DFT results

Within DFT (PBEsol), hcp Pd in P63/mmc is found to have a bulk modulus B of 203 GPa. Measurements on Pd (fcc, Fm-3m) find a bulk modulus of 180.8 GPa.
rhombohedral In₃AlO₆ in R32, No. 155 was studied in DFT (PBE) (remark: doubtful: it includes the strain energy of another functional's geometry), where its formation energy per atom equals -1.84 eV atom⁻¹.
Within PBE+D3(BJ), orthorhombic GeSiO₄ in Cmmm, No. 65 (shear strain of +3.38% between the [001] and [100] directions) is found to have a lowest zone-center optical phonon frequency (negative if imaginary) of 160.5 cm⁻¹.
Within revPBE+D3(BJ), monoclinic MgSnO₂ in P2₁/m, No. 11 is found to have a CBM effective mass of 0.60 m_e.
Within HSE06@PBE, ZnIn2GeO6 in I4/m (remark: doubtful: the gap is so narrow that the bands may be crossed or inverted) is found to have a calculated E_g^dir of 0.231 eV.
rhombohedral Mn₃Pd₄NiGe₂ in R3̄m, No. 166 was studied in DFT (PBE), where its volume equals 14.6 Å³/atom.
ilmenite-type lithium tantalate in R3̄, No. 148 (shear strain of +5.4% between the [112̄0] and [0001] directions) was studied in DFT (PBEsol), where its calculated E_g^dir equals 4.416 eV. When unstrained LiTaO3 (R3c) is measured, the smallest direct gap is 4.9 eV (298 K).
Within DFT (PBE), LaLuAl2O6 in R3 (+1% biaxial strain in the (0001) plane) is found to have a volume of 10.9 Å³/atom.
Mn2SeTe in P-6m2 was studied in DFT (PBE), where its crystal density equals 6.166 g/cm3, its ⟨d_NN⟩ equals 2.741 angstrom, its length of lattice vector a equals 3.931 angstrom, its lattice parameter c equals 6.368 angstrom and its mean Se-site bond distance (CN = 6) equals 2.709 angstrom.
Within PBEsol+D3, a 2D sheet of gallium telluride is found to have an ionization potential (IP) of 5.35 eV.
GaBPAs in R3m was studied in SCAN, where its directional harmonic mean hole mass ⟨1/m_h*⟩⁻¹ equals 0.221 m_e.
B1 lanthanum antimonide was studied in DFT (PBE), where its volume equals 35.0 Å³/atom. As measured, it has a volume of 34.17 Å³/atom (diffraction).
Ge4SSe2Te in Pm was studied in rev-vdW-DF2, where its shortest center-to-vertex distance in the Se coordination polyhedron equals 2.577 angstrom and its longest Se bond length in the first coordination shell equals 2.618 angstrom.
ZrTiIr4 in F-43m (at 20 GPa) was studied in DFT (PBEsol), where its length of lattice vector a equals 7.127 angstrom, its crystal density equals 16.66 g/cm3, its ⟨d_NN⟩ equals 2.661 angstrom, its shortest center-to-vertex distance in the Ir coordination polyhedron equals 2.515 angstrom, its longest Ir bond length in the first coordination shell equals 2.525 angstrom and its relative volume change equals -6.126 %.
Within DFT-LDA, orthorhombic Sc₂InN₃ in Immm, No. 71 is found to have a calculated electronic band gap of 1.02 eV.
Within revPBE, MgY2Te4 in P-6m2 (-1% biaxial strain in the (0001) plane) is found to have a directional harmonic mean hole mass ⟨1/m_h*⟩⁻¹ of 0.746 m_e, an energy relative to the unstrained structure of 1.446 meV/atom and a direction-averaged in-plane stress σ_ip (positive for tension) of -0.542 GPa.
Within PBE+D3(BJ), γ-indium monoselenide is found to have a length of lattice vector a of 4.038 angstrom, a lattice parameter c of 24.91 angstrom, a crystal density of 5.488 g/cm3 and a ⟨d_NN⟩ of 2.662 angstrom. When InSe (R3m) is measured, a = 4.002, c = 24.961 Å (gamma polytype, rhombohedral, X-ray diffraction) and the density is 5.53 g/cm³ (rhombohedral).
trigonal Ga₂InP₃ in P3m1, No. 156 (biaxially strained by -0.75% in the (0001) plane) was studied in r2SCAN meta-GGA, where its directional harmonic mean hole mass ⟨1/m_h*⟩⁻¹ equals 0.243 m_e.
Within WC, orthorhombic TiVO₄ in Pmn2₁, No. 31 (remark: doubtful: it includes the strain energy of another functional's geometry) is found to have a formation energy per atom of -2.83 eV atom⁻¹.
Within GW (G₀W₀@PBE), trigonal MgCdZnTe₃ in P3m1, No. 156 is found to have a calculated E_g^dir of 1.853 eV.
tetragonal Sr₂Zn₃As₂O₂ in I4/mmm, No. 139 was studied in SevenNet-0 (machine-learned potential) (remark: without LO-TO splitting), where its ω_max(Γ) equals 431 cm⁻¹.
Within LAK, cubic antimony in Pm3̄m, No. 221 (external pressure of 1.5 GPa) is found to have a calculated electronic band gap of 0.00 eV. Measurements on Sb (amorphous) at ambient pressure find a band gap of 0.1 eV.
orthorhombic NiIn₃ in Immm, No. 71 was studied in DFT (PBEsol), where its volume equals 20.5 Å³/atom.
Within r2SCAN meta-GGA, fresnoite-type Rb₂V₃O₈ is found to have a magnetization M of 0.08 μB per atom.